* orthorhombic GeS (No. 62), 2D sheet, thickness of 2 layers: HSE06@PBE calculated band gap 2.05 eV; vs observed: GeS (Pnma): band gap 1.6 eV (nanostructure, 60 layers, absorption edge)
* BiSbSe2Te, sheet: PBE ionization energy 5.51 eV
* hcp Cu: PBE density of states within about 0.2 eV of the Fermi level 0.327 states/eV per atom, mean Fermi velocity 9.556 10⁵ m/s
* ZnGaInO₄ (No. 160), neutral interstitial hydrogen atom, 28-site supercell, all Δμ = 0 relative to the elemental phases: PBE (remark: doubtful: it includes the strain energy of another functional's geometry) defect formation energy 1.30 eV
* SiC (No. 194), (101̄0) surface, 12.5 Å thick layer: PW91 (remark: doubtful: it includes the strain energy of another functional's geometry) surface energy 2.95 J/m2; vs observed: SiC (phase not stated): mean surface energy 2.8 J/m² (ceramic)
* Sn₄GaInP₂ (No. 187): PBE volume 24.8 Å³/atom
* GeSiO₄ (No. 109), (110) surface, 4.3 Å thick layer: PBE0 calculated band gap 5.77 eV
* PdPt₂IrSi₄ (No. 6): r2SCAN density of states within about 0.4 eV of the Fermi level 0.217 states/eV per atom
* CdZnTe2 (R3m): PBE lattice constant a 4.520 Å, lattice constant c 22.29 Å, density 5.470 g/cm³, mean distance to the nearest neighbour 2.728 Å, shortest distance between two atoms 2.676 Å
* Al₃In₂ScN₆ (No. 8): SCAN mean electron mass 0.25 m_e
* Ru₇Co₂Rh₃ (No. 189): SevenNet-0 (machine-learned potential) bulk modulus 219 GPa
* InAl₃O₆ (No. 8): SevenNet-l3i5 (machine-learned potential) bulk modulus 160 GPa
* Sn₃Si₂ (No. 8): GFN1-xTB (tight binding) volume 28.7 Å³/atom
* beta-GaS, 2D sheet, thickness of 2 layers: PBE+D3(BJ) hole mass (harmonic mean over directions) 3.343 m_e
* TaScO₄ (No. 88): r2SCAN energy of formation -3.45 eV/atom
* alpha-PbO, 2D sheet, 1 monolayer: RPBE electron affinity 1.87 eV
* moganite (SiO₂), (001) surface, 13.7 Å thick layer: LDA surface energy 2.45 J/m2; vs observed: SiO2 (amorphous): mean surface energy 0.27 J/m² (surface enthalpy)
* InCdScO₄ (No. 160): PBE (remark: doubtful: it includes the strain energy of another functional's geometry) energy of formation -2.08 eV/atom
* FeSe, phosphorus on the selenium site in a sheet, P doping level: 25%: PBE (remark: doubtful) work function 4.49 eV
* Pt₂Nb (No. 71), (001) surface, 12.7 Å thick layer: RPBE density of states within about 0.2 eV of the Fermi level 0.882 states/eV per atom
* Zr₂SiGeO₈ (No. 82), neutral zirconium-site vacancy (site 2 of 2), 24-site supercell: PBEsol mean outward shift of the defect site's first shell of neighbours 0.202 Å, largest shift of a host atom 0.474 Å
* Ga₂InScO₆ (No. 164), germanium on the gallium site, 1 in every 6 substituted: PBEsol substitution energy 1.72 eV
* B20 CoSi, (001) surface, 6.6 Å thick layer: LDA work function 4.73 eV; vs observed: CoSi (P213): work function 4.87 eV (polycrystal)
* TiZrHfN₃ (No. 156): PBE density of states within about 0.4 eV of the Fermi level 0.337 states/eV per atom